We ran r2SCAN+rVV10 on Th3P4-type Th3As4 and found that its calculated energy gap is 0.51 eV. As measured, it has a band gap of 0.43 eV (experimental value quoted from the Gmelin handbook).
When Ag31CuS16 in Amm2 is calculated with HSEsol, the calculated energy gap is 1.93 eV.
We ran DFT (r2SCAN) on Lu2Sc4ReN8 in C2/m and found that its calculated energy gap is 0.00 eV.
When LiHoGe2Te4 in Pbam is calculated with hybrid DFT (HSE06) (remark: 4f levels left out), the calculated energy gap is 1.19 eV.
We ran hybrid DFT (HSE06) on W2O4(P2O7) in Pnma and found that its calculated energy gap is 4.46 eV.
We ran DFT (r2SCAN) on RbNa2Cu3P2 in R-3m and found that its calculated energy gap is 0.70 eV.
When CuTcO4 in I-4 is calculated with hybrid DFT (HSE06), the calculated energy gap is 1.93 eV.
When Sc6HfNb5O24 in P-1 is calculated with hybrid DFT (HSE06), the calculated energy gap is 4.92 eV.
When 4H-BaGeO3 in P6_3/mmc is calculated with hybrid DFT (HSE06), the calculated energy gap is 3.20 eV.
We ran hybrid DFT (HSE06) on Rb6Mg2O5 in P4_2/mnm and found that its calculated energy gap is 2.83 eV.
When BiRhSn11Ge3O32 in Fmm2 is calculated with hybrid DFT (HSE06), the calculated energy gap is 1.30 eV.
When Tl2TaF7 in P2_1/c is calculated with hybrid DFT (HSE06), the calculated energy gap is 5.91 eV.
When Cs3InO3 in P-1 is calculated with hybrid DFT (HSE06), the calculated energy gap is 3.54 eV.
When CoNiPt4 in P3m1 is calculated with DFT (r2SCAN), the calculated energy gap is 0.00 eV.
We ran r2SCAN+rVV10 on Ba2PdI2 in P-3m1 and found that its calculated energy gap is 1.62 eV.
When Zr2Si2Te3Se4 in P-1 is calculated with hybrid DFT (HSE06), the calculated energy gap is 0.63 eV.